Computed values

crystal; space group; measured; functional; remark; calculated band gap [eV]
La8SnSb5; I-4; -; r2SCAN+rVV10; -; 0.00
hexagonal VFeSb; P63/mmc; -; OFR2; -; 0.00
orthorhombic HoNiGe; Pnma; -; DFT-r2SCAN; 4f levels left out; 0.00
orthorhombic CsBaI3; Pnma; -; DFT-HSE06; -; 4.74
GaAlSb2; R3m; -; GW (G0W0@HSE06); -; 1.25
trigonal Sr5Bi2Te2Se6; P-3m1; -; r2SCAN+rVV10; -; 1.02
monoclinic PbY2F8; C2/m; -; G0W0 with spin-orbit coupling; -; 8.43
KNa3Mg4F12; Pm; -; DFT-HSE06; -; 9.13
L21 Fe2VSi; -; -; DFT-r2SCAN; -; 0.00
tetragonal AgIn3As2Te2; P-4m2; -; r2SCAN+rVV10; -; 0.00
orthorhombic NaCN2H (sodium hydrogen cyanamide); Pbcm; -; r2SCAN+rVV10; -; 4.68
tetragonal ThOTe (thorium oxytelluride); P4/nmm; optical gap 1.45 eV (at an unstated temperature, by optical absorption, on a single crystal); GW (G0W0@HSE06); -; 2.09
Li2PdP2O7; Imma; -; DFT-HSE06; -; 3.15
tetragonal CuHg2GaS4; I-42m; -; DFT-HSE06; -; 1.03
tetragonal CaBeO2; I-42d; -; DFT-HSE06; -; 6.74
tetragonal SrAg2V4O12; P4/nbm; -; DFT-HSE06; -; 3.80
orthorhombic GaAsSe3; Cmc21; -; G0W0 with spin-orbit coupling; -; 0.78
tetragonal ordered MgSe0.5S0.5; P-4m2; -; DFT-HSE06; -; 3.86
tetragonal Cs2PBr5; I4mm; -; DFT-r2SCAN; -; 2.64
monoclinic ordered GeTe0.75Se0.25; P2/c; -; G0W0 with spin-orbit coupling; -; 0.50
tetragonal Li2ZnSnTe4; I-42m; -; DFT-HSE06; -; 1.34
Sr2Mn2O5; Pbam; -; DFT-HSE06; -; 3.27
CaMoB3; P21/m; -; DFT-r2SCAN; -; 0.00
orthorhombic Ba3Al2N4; Pnna; -; DFT-HSE06; -; 2.59
rhombohedral Sb3AsTe3; R3m; -; DFT-HSE06; -; 0.05
double perovskite barium indium niobate; -; -; DFT-HSE06; -; 5.16
KCuSe2; Pmmm; -; r2SCAN+rVV10; -; 0.00
monoclinic Ag2MgSiSe3S; Cm; -; DFT-r2SCAN; -; 1.36
Ho2O2Se; I4/mmm; -; GW (G0W0@HSE06); 4f levels left out; 3.78
rhombohedral Na3Nd5Se8; R-3m; -; DFT-r2SCAN; 4f levels left out; 0.00
rhombohedral ZnAl4As4Se; R3m; -; DFT-HSE06; -; 2.12
pyrochlore lutetium stannate; -; -; DD-r2SCANH with spin-orbit coupling; -; 5.51